Calculated properties

We ran DFT (r2SCAN) on the (213) surface of BeZnGe2As4 (space group I-4) (remark: may be polar) and found that its surface energy γ is 0.91 J/m2.
In experiments on NNaSn (P63mc), the volume is 17.44 Å³/atom (220 K, diffraction). We ran r2SCAN+rVV10 on NNaSn (space group P63mc) and found that its average volume per atom is 17.2 A^3/atom.
When CrHfMnO7 (space group R-3) is calculated with r2SCAN+U+rVV10, the calculated band gap E_g is 2.59 eV.
When ScH2 (Fm-3m) is measured, the volume is 9.12 Å³/atom (diffraction). We ran DFT (r2SCAN) on fcc scandium(II) hydride (no spin) and found that its average volume per atom is 9.0 A^3/atom.
We ran r2SCAN+rVV10 on half-Heusler MgPtSb (space group F-43m) and found that its average volume per atom is 20.6 A^3/atom.
When Cs2F5GdHNa (space group P3m1) is calculated with DFT (r2SCAN), the density is 4.75 g/cm3, the energy above the lowest-energy combination of other phases is 18 meV/atom and the E_coh is 4.34 eV atom⁻¹.
When CoO2 (cobalt(IV) oxide) (space group P-3c1) is calculated with r2SCAN+U+rVV10, the magnetic moment is 0.00 μ_B/atom.
When Na5Ca4V4O17 (space group I-4) is calculated with r2SCAN+U, the density is 3.12 g/cm3 and the energy above the lowest-energy combination of other phases is 24 meV/atom.
When the (0001) facet of Nb2PSe2 (space group R3m) is calculated with DFT (r2SCAN), the surface energy γ is 0.05 J/m2.
We ran DFT (r2SCAN) on Ga4O12Sc3Ti (space group P-1) and found that its average volume per atom is 11.6 A^3/atom.
When RhPO4 (space group Pnma) is calculated with DFT (r2SCAN), the average volume per atom is 10.8 A^3/atom.
We ran DFT (r2SCAN) on BiNTi2 (space group Pmmn) and found that its formation energy per atom is -1.09 eV atom⁻¹.